DFT results

## CuSiSb2 [P4/mmm]
rSCAN results
volume: 20.1 Å³ per atom

## hexagonal MgCsCl3, (0001)-plane biaxial strain: -1.5%
DFT (PBE) results
volume: 29.1 Å³ per atom

## NiTiZr2Si4 [Pm]
PET-OMAD-S (machine-learned potential) results
volume: 15.6 Å³ per atom

## ordered Al0.25Ga0.75Bi [P-43m]
DFT (PBEsol) results
volume: 31.8 Å³ per atom

## Ti2ZrSr3O9 [Cmmm], (001)-plane biaxial strain: -2.25%
DFT-LDA results
volume: 11.9 Å³ per atom

## Mg5PbS3Se3 [Cm]
r2SCAN meta-GGA results
volume: 26.1 Å³ per atom

## Sn2Au7Rb4 [R-3m], -0.75% axial strain in the [0001] direction
PET-OMat-S (machine-learned potential) results
volume: 31.7 Å³ per atom
measured: unstrained Sn2Au7Rb4 (R-3m): volume 29.88 Å³/atom (diffraction)

## Cd3S2Se [P-3m1]
MACE-MPA-0 (machine-learned potential) results
volume: 21.8 Å³ per atom

## In4Sb3Bi [P-4m2]
DFT (PBE) results
volume: 37.5 Å³ per atom

## ordered Ge0.5Si2.5N4 [Pm], (010)-plane biaxial strain: +1.5%
DFT (PBEsol) results
volume: 11.0 Å³ per atom

## SnNbS4 [P3m1]
PBE+D3(BJ) results
volume: 20.6 Å³ per atom

## Mg2LiNi3In2 [P-4m2]
DFT (PBE) results
volume: 15.3 Å³ per atom